## aluminum (Al), -0.5% [110] uniaxial strain
MEAM (force field) results
volume per atom: 17 Å³ per atom
experiment: unstrained Al (Fm-3m): volume 16.41 Å³/atom (diffraction)